DFT results

We ran DFT-r2SCAN on Ga₂InMnTi₄ (space group P4/mmm, no. 123) and found that its V/N is 16.6 Å³/atom. When AuPdV (space group Ama2, no. 40) is calculated with DFT-r2SCAN, the V/N is 15.6 Å³/atom. We ran DFT-r2SCAN on FeRuSi (space group P-62m) and found that its V/N is 12.8 Å³/atom. We ran DFT-r2SCAN on Sn₂AuNb (space group P1, no. 1) and found that its V/N is 22.2 Å³/atom. We ran DFT-r2SCAN on ReN₂ (rhenium dinitride) (space group Fd3̄m, no. 227) and found that its V/N is 24.6 Å³/atom. We ran r²SCANh on Ni₃HgO₄ (space group P3̄m1, no. 164) and found that its V/N is 10.7 Å³/atom. When Cu5GaO3S (space group P21/c) is calculated with r²SCAN+rVV10, the V/N is 13.1 Å³/atom. We ran r²SCAN0 on BeF₂ (beryllium fluoride) (space group Ia3̄d, no. 230) and found that its V/N is 12.6 Å³/atom. Measurements on BeF2 (P6222) find a volume of 12.43 Å³/atom (diffraction).